Calculated properties

formula & space group & system & theory & calculated band gap [eV] & expt. \\
\hline
LuSbO$_{3}$ & Pnma & - & HSE06 & 3.59 & - \\
LaGdCl$_{6}$ & P$\bar{1}$ & - & HSE06 & 5.45 & - \\
RbNbCl3 & P-6m2 & - & HSE06 & 2.02 & - \\
Ga$_{2}$Al$_{4}$O$_{9}$ & C2/m & - & DD-r2SCANH with spin-orbit coupling & 7.35 & - \\
Rh$_{3}$Zn$_{5}$ & Im$\bar{3}$m & - & r2SCAN+rVV10 & 0.00 & - \\
Sr$_{6}$InSbO$_{2}$ & Fm$\bar{3}$m & - & PBE & 0.00 & - \\
MgAlSe2Br & P3m1 & - & r2SCAN+rVV10 & 2.35 & - \\
GdLuO3 & Cm & - & r2SCAN & 4.00 & - \\
cubic perovskite cesium cadmium fluoride & - & start: r²SCAN & GW (G0W0@r2SCAN) & 6.98 & - \\
NaAlSi & P4/nmm & - & HSE06 & 0.00 & band gap 0 eV (a metal, no gap) \\
Sr$_{2}$LuTaO$_{6}$ & R$\bar{3}$ & - & G0W0 with spin-orbit coupling & 5.48 & - \\
CuSiNS & Pca2$_{1}$ & - & PBE & 1.66 & - \\
BiAs$_{2}$Te$_{3}$I$_{3}$ & P31m & - & G0W0 with spin-orbit coupling & 1.00 & - \\
MgScAlO$_{4}$ & P2/m & - & PBE & 4.09 & - \\
Rb$_{2}$MgSi$_{4}$ & F$\bar{4}$3m & - & HSE06 & 1.99 & - \\
La$_{4}$PtSi$_{2}$ & I$\bar{4}$2d & - & r2SCAN & 0.00 & - \\